Computed values

## AlNbO4 (space group P-4m2, No. 115)
DFT-PBEsol results
cell length a: 3.377 Å
cell parameter along the c axis: 5.122 Å
crystal density: 5.226 g/cm^3
⟨dNN⟩: 1.901 Å

## AlCu (space group P21/m), -2% biaxial strain in the (010) plane
DFT-PBEsol results
cell length a: 6.076 Å
unit cell dimension b: 2.745 Å
cell parameter along the c axis: 6.626 Å
crystal density: 5.713 g/cm^3
⟨dNN⟩: 2.475 Å
shortest Al–neighbor distance in the first coordination shell: 2.470 Å
expt.: unstrained AlCu (η, C2/m): density 5.31 g/cm³

## ferroelectric LiO3Ta (space group R3c, No. 161), +2% uniaxial strain along [11-20]
DFT-PBEsol results
cell length a: 5.162 Å
cell parameter along the c axis: 13.71 Å
crystal density: 7.351 g/cm^3
⟨dNN⟩: 1.950 Å
shortest O–neighbor distance in the first coordination shell: 1.921 Å
longest O–X distance (X = first-shell neighbor): 2.321 Å
expt.: unstrained LiO3Ta (hexagonal, R3c): a = 5.15, c = 13.77 Å (single crystal); unstrained LiO3Ta (trigonal (3m), R3c): density 7.46 g/cm³ (single crystal)

## ZrTaTi2Si4 (space group Cmmm)
DFT-PBEsol results
cell length a: 7.346 Å
unit cell dimension b: 8.931 Å
cell parameter along the c axis: 3.754 Å
crystal density: 6.476 g/cm^3
⟨dNN⟩: 2.617 Å
shortest Ta–neighbor distance in the first coordination shell: 2.585 Å

## BaO6SrZr2 (space group P4/mmm, No. 123)
DFT-PBE results
cell length a: 4.205 Å
cell parameter along the c axis: 8.410 Å
crystal density: 5.621 g/cm^3
⟨dNN⟩: 2.267 Å

## Ni3AuInBi (space group P3m1)
DFT-PBEsol results
cell length a: 4.423 Å
cell parameter along the c axis: 5.419 Å
crystal density: 12.60 g/cm^3
⟨dNN⟩: 2.630 Å

## Mo2S3Se (space group P3m1)
PBE+D3(BJ) results
cell length a: 3.180 Å
cell parameter along the c axis: 12.24 Å
crystal density: 5.684 g/cm^3
⟨dNN⟩: 2.422 Å
shortest S–neighbor distance in the first coordination shell: 2.397 Å
longest S–X distance (X = first-shell neighbor): 2.407 Å

## CdSe3Zn2 (space group P3m1, No. 156)
DFT (LDA) results
cell length a: 4.036 Å
cell parameter along the c axis: 9.989 Å
crystal density: 5.658 g/cm^3
⟨dNN⟩: 2.443 Å

## Sb2Se3 (space group Pnma, No. 62), +2% uniaxial strain along [010]
PBE+D3(BJ) results
cell length a: 11.61 Å
unit cell dimension b: 4.067 Å
cell parameter along the c axis: 11.24 Å
crystal density: 6.014 g/cm^3
⟨dNN⟩: 2.695 Å
shortest Se–neighbor distance in the first coordination shell: 2.639 Å
expt.: Sb2Se3 (Pnma): a = 11.788, b = 3.979, c = 11.635 Å (300 K, powder XRD, on the paper's own axes); unstrained Sb2Se3 (Pnma): density 5.848 g/cm³

## S4SnTa, atomically thin sheet, +1.5% uniaxial strain in its plane, at right angles to a shortest lattice vector
DFT-PBEsol results
cell length a: 3.489 Å
unit cell dimension b: 6.523 Å
⟨dNN⟩: 2.483 Å
geometric thickness (center to center of the outermost atoms): 2.855 Å
shortest S–neighbor distance in the first coordination shell: 2.456 Å
longest S–X distance (X = first-shell neighbor): 2.654 Å

## Cd4S3Se (space group P3m1, No. 156), at 4 GPa
DFT-PBE results
cell length a: 4.145 Å
cell parameter along the c axis: 13.53 Å
crystal density: 5.153 g/cm^3
⟨dNN⟩: 2.525 Å
shortest S–neighbor distance in the first coordination shell: 2.509 Å
longest S–X distance (X = first-shell neighbor): 2.521 Å

## Sn3Pb3Si2 (space group Pmm2), at 2 GPa
DFT-PBEsol results
cell length a: 4.346 Å
unit cell dimension b: 4.446 Å
cell parameter along the c axis: 13.02 Å
crystal density: 6.826 g/cm^3
⟨dNN⟩: 2.698 Å
shortest Pb–neighbor distance in the first coordination shell: 2.668 Å

## BiLiO6Sn2 (space group R3, No. 146), at 6 GPa
DFT-PBEsol results
cell length a: 5.501 Å
cell parameter along the c axis: 13.77 Å
crystal density: 7.585 g/cm^3
⟨dNN⟩: 2.074 Å
shortest O–neighbor distance in the first coordination shell: 2.015 Å
longest O–X distance (X = first-shell neighbor): 2.404 Å

## BaPbHf2O6 (space group P4/mmm), +1.6% biaxial strain in the (001) plane
DFT-PBEsol results
cell length a: 4.198 Å
cell parameter along the c axis: 8.195 Å
crystal density: 9.169 g/cm^3
⟨dNN⟩: 2.241 Å
shortest O–neighbor distance in the first coordination shell: 2.027 Å
longest O–X distance (X = first-shell neighbor): 2.099 Å

## F3Fe2O9V4 (space group P1, No. 1)
PBE+U results
cell length a: 5.589 Å
unit cell dimension b: 5.594 Å
cell parameter along the c axis: 7.027 Å

## NbNiS4 (space group P-6m2, No. 187), -1.2% biaxial strain in the (0001) plane
PBE+D3(BJ) results
cell length a: 3.328 Å
cell parameter along the c axis: 10.80 Å
crystal density: 4.487 g/cm^3
⟨dNN⟩: 2.349 Å
shortest Ni–neighbor distance in the first coordination shell: 2.228 Å
longest Ni–X distance (X = first-shell neighbor): 2.228 Å

## MnNiRhSn (space group F-43m, No. 216), at 15 GPa
DFT-PBEsol results
cell length a: 5.963 Å
crystal density: 10.50 g/cm^3
⟨dNN⟩: 2.582 Å

## 4H-S2Sn
PBE+D3(BJ) results
cell length a: 3.668 Å
cell parameter along the c axis: 11.66 Å
crystal density: 4.470 g/cm^3
⟨dNN⟩: 2.583 Å
shortest interatomic distance involving Sn: 2.582 Å
expt.: a = 3.645 Å (4H); S2Sn (α): density 4.5 g/cm³

## AlGa3O6 (space group Cm, No. 8), +0.5% biaxial strain in the (100) plane
DFT-PBE results
cell length a: 12.25 Å
unit cell dimension b: 3.055 Å
cell parameter along the c axis: 5.868 Å
crystal density: 5.181 g/cm^3
⟨dNN⟩: 1.879 Å
shortest O–neighbor distance in the first coordination shell: 1.858 Å

## ZrMo3N4 (space group P-3m1)
DFT-r2SCAN results
cell length a: 2.901 Å
cell parameter along the c axis: 11.51 Å
crystal density: 8.612 g/cm^3
⟨dNN⟩: 2.184 Å
shortest Mo–neighbor distance in the first coordination shell: 2.161 Å
longest Mo–X distance (X = first-shell neighbor): 2.199 Å

## polar orthorhombic O2Zr, +1.2% uniaxial strain along [100]
DFT-r2SCAN results
cell length a: 5.351 Å
unit cell dimension b: 5.059 Å
cell parameter along the c axis: 5.090 Å
crystal density: 5.940 g/cm^3
⟨dNN⟩: 2.068 Å
shortest Zr–neighbor distance in the first coordination shell: 2.038 Å
expt.: O2Zr (Pca21): a = 5.26, b = 5.068, c = 5.077 Å (diffraction, on the paper's own axes); unstrained O2Zr (phase not stated): density 5.8 g/cm³ (ceramic, 298 K)

## La2MnAlO6 (space group P4/mmm), at 8 GPa
DFT-PBEsol results
cell length a: 3.769 Å
cell parameter along the c axis: 7.477 Å
crystal density: 7.127 g/cm^3
⟨dNN⟩: 2.024 Å
shortest Mn–neighbor distance in the first coordination shell: 1.884 Å
longest Mn–X distance (X = first-shell neighbor): 1.899 Å

## W4SSe7 (space group P3m1)
PBE+D3(BJ) results
cell length a: 3.264 Å
cell parameter along the c axis: 25.42 Å
crystal density: 9.348 g/cm^3
⟨dNN⟩: 2.515 Å
shortest Se–neighbor distance in the first coordination shell: 2.533 Å
longest Se–X distance (X = first-shell neighbor): 2.540 Å

## PdPt4 (space group C2/m, No. 12)
DFT-PBEsol results
cell length a: 9.170 Å
unit cell dimension b: 2.763 Å
cell parameter along the c axis: 6.766 Å
crystal density: 19.74 g/cm^3
⟨dNN⟩: 2.744 Å
∠(a, c) of the conventional cell: 119.5 °